First-principles data

Compound	Symmetry	Case	Method	Computed E$_{g}$ [eV]	experiment
Ta$_{5}$Ru	Cmmm, no. 65	+4.5% strain along [100], no Poisson relaxation	DFT (PBEsol)	0.00	-
InGaO3	Cmc21	-0.75% uniaxial strain along [100]	MS-B86bl	2.01	unstrained InGaO3 (β-Ga2O3 type, C2/m): band gap = 3.3 eV (approximate)
calcium zinc oxysulfide	P6$_{3}$mc, no. 186	-1.5% strain applied along the [11-20] axis	LDA+U	2.70	CaZnOS (P63mc): optical gap = 4.5 eV (the peak of the host exciton's band, not its onset, at 10 K, by luminescence excitation spectroscopy, on a powder)
Cs2SrPb2Se2S2	C2/m	-	DD-PBE0	2.42	-